Simulation summary

ZrNi$_3$Ge$_2$ (P6$_3$/mmc) by MACE-MPA-0 (machine-learned potential) → bulk elastic modulus 165 GPa
MgHfZn$_2$(110) surface (Fm$\bar{3}$m), 9.1 Å film by DFT-HSE06 (remark: doubtful) → electronic density of states near the Fermi level (within about 0.2 eV) 0.462 states/eV per atom
PrSF (P4/nmm) by DFT-PBEsol → cell length a 3.882 Å, unit-cell parameter c 6.893 Å, mass per unit volume 6.137 g/cc, mean distance to the closest neighbouring atom 2.628 Å, minimum distance between any two atoms 2.511 Å; vs experiment: a = 3.963, c = 6.927 Å (diffraction), density = 5.68 g/cm³ (tetragonal PbFCl type, 298 K, directly measured, not X-ray)
Ti3MnPt12 (P4/mmm), neutral Pt vacancy (site 3 of 5), 32-atom cell by DFT-PBEsol → electronic density of states near the Fermi level (within about 0.4 eV) 0.506 states/eV per atom, electron spin polarization in an energy window around E$_F$ 14.95 %, net spin magnetic moment per cell 9.417 μ_B, largest local magnetic moment (spin contribution) 3.994 μ_B
Pd$_3$C (R$\bar{3}$c) by BEEF-vdW → electronic density of states near the Fermi level (within about 0.4 eV) 0.405 states/eV per atom
In$_2$BiSbTe$_4$ (P2/m), neutral $\mathrm{V_{Sb}}$, 32-atom cell, from the pure elements by SOGGA (remark: doubtful) → formation energy E$_f$ 0.13 eV
ZrTiO4 (P-421m), (100) surface, 4.7 Å film by HSE12 → calculated minimum direct band gap 5.848 eV; vs experiment: bulk ZrTiO4 (alloy, Pbcn): band gap = 3.65 eV (diffuse reflectance at room temperature)
η2-AlCu, $\mathrm{Ga_{Cu}}$ (site 2 of 3), 20% Ga by DFT-HSE06 → electronic density of states near the Fermi level (within about 0.4 eV) 0.242 states/eV per atom